First-principles data

formula & space group & case & lab value & functional & remark & result \\
\hline
Ag$_4$Cu$_5$ & C2/m, monoclinic & - & - & r²SCAN & - & average nearest-neighbor distance around Cu (CN = 8) 2.538 Å \\
Cr$_5$N$_4$Ta$_3$ & P4mm, tetragonal & Mo$_{\mathrm{Cr}}$ (site 5 of 5), dopant: Mo, 20% & - & LDA & doubtful & density of states N(E) averaged over approximately E$_F$ ± 0.4 eV 0.442 states/eV per atom; spin polarization P close to the Fermi level 14.37 %; total spin magnetic moment of the cell 1.492 μ_B; highest spin moment of any atom 1.763 μ_B \\
Cd$_2$SeTe(110) surface & Pmc2$_1$, orthorhombic & film 11.5 angstroms in thickness & - & r2SCAN+rVV10 & doubtful: it includes the strain energy of another functional's geometry & surface energy σ 0.37 J/m2 \\
lithium niobite (LiNbO$_2$) & R3m, rhombohedral & Mo$_{\mathrm{Nb}}$, 1/13 substitution & - & LDA & doubtful: it includes the strain energy of another functional's geometry & substitution energy E$_{sub}$ 3.13 eV \\
CeAgSi2 & Cmcm & (001) surface, 8.3 Å film & - & HSE03 & doubtful & vacuum work function 3.85 eV \\
SrAgBi & F-43m & (110) surface, 7.5 Å film & - & PBEsol & - & surface energy σ 0.63 J/m2 \\
MoSSe$_3$Ta & P3m1, trigonal & As$_{\mathrm{S}}$ (next to 3 Mo), 1/6 substitution & - & r2SCAN+D3(BJ) & - & a 3.356 Å; c 25.43 Å; mean distance between the dopant and its 3 nearest neighbours 2.534 Å; change in average atomic volume 0.222 % \\
BrIKRb(110) surface & P4/mmm, tetragonal & film 10.4 angstroms in thickness & - & PBEsol & - & calculated bandgap energy 4.06 eV \\
gasparite-(La) (lanthanum arsenate) & - & Si$_{\mathrm{As}}$, 1/4 substitution & - & PBEsol & - & total spin magnetic moment of the cell 1 μ_B; highest spin moment of any atom 0.285 μ_B \\
AlMoNi$_2$(110) surface & P4/mmm, tetragonal & film 3.8 angstroms in thickness & - & r2SCAN+rVV10 & - & density of states N(E) averaged over approximately E$_F$ ± 0.2 eV 0.806 states/eV per atom \\
LiGaAs2O7 & C2 & neutral O vacancy (site 1 of 4), 33-atom cell, from the pure elements & - & r2SCAN+D4 & - & formation energy E$_f$ 2.83 eV \\
Ta5VSn2 & P-4m2 & Hf substituting for V, 1 in 4 & - & LDA & doubtful: it includes the strain energy of another functional's geometry & substitution energy E$_{sub}$ -0.27 eV \\
Ag$_2$Cu$_7$ & R-3, rhombohedral & Pt$_{\mathrm{Cu}}$ (next to 6 Ag and 6 Cu), 1/28 substitution & - & PET-OMAD-S (machine-learned potential) & - & substitution energy E$_{sub}$ -0.27 eV \\
Mg2Ir3Sb & P-3m1 & (10-10) surface, 3.8 Å film & - & HSE06 & doubtful: it includes the strain energy of another functional's geometry & surface energy σ 1.88 J/m2 \\
Al$_4$InSb$_5$ & Imm2, orthorhombic & - & - & HSE06 & doubtful & average electron effective mass 0.17 mₑ \\
Ga2AsSb & P21 & (100) surface, 7.6 Å film & - & PBEsol & - & density of states N(E) averaged over approximately E$_F$ ± 0.2 eV 0.277 states/eV per atom \\
La$_5$RuSn$_2$ & - & (010)-oriented slab, around 12 Å in thickness, indices relative to the ordered structure's axes, outermost La exchanged for Lu & - & PBEsol & - & average nearest-neighbor distance 2.923 Å; distance between the outermost atomic planes 10.46 Å; nearest-neighbour distance from a substitution site to the rest of the slab 2.620 Å \\
Co$_2$FePt(110) surface & P4mm, tetragonal & film 7.4 angstroms in thickness & - & PET-OMat-S (machine-learned potential) & - & surface energy σ 2.26 J/m2 \\
Ca3Ir2Zn3 & Cmcm & (001) surface, 14.8 Å film & - & MACE-MPA-0 (machine-learned potential) & - & surface energy σ 0.73 J/m2 \\
alpha-nickel molybdate & - & - & ordered moment 1.45 μB (for Ni, 1.5 K, neutron powder diffraction) & TASK & - & highest spin moment of any atom 1.678 μ_B \\
zinc diarsenide (ZnAs$_2$) & P4$_3$2$_1$2, tetragonal & (001) slab, film 19.3 angstroms in thickness & bulk ZnAs2 (monoclinic, P21/c): band gap 1.05 eV (exciton optical spectroscopy) & r²SCAN & - & calculated bandgap energy 1.34 eV \\
Co$_5$Ir(10-10) surface & P-62m, hexagonal & film 3.8 angstroms in thickness & - & r²SCAN & - & surface energy σ 2.40 J/m2 \\
C$_5$NbSi$_4$ & I-4m2, tetragonal & Ge$_{\mathrm{C}}$ (site 2 of 3), 1/25 substitution & - & PBEsol & - & density of states N(E) averaged over approximately E$_F$ ± 0.4 eV 0.278 states/eV per atom \\
B$_2$Ga$_2$O$_7$Sr & Cmcm, orthorhombic & N$_{\mathrm{O}}$ (site 4 of 4), dopant: N, 7.14% & - & AM05 & - & total spin magnetic moment of the cell 1 μ_B; highest spin moment of any atom 0.395 μ_B \\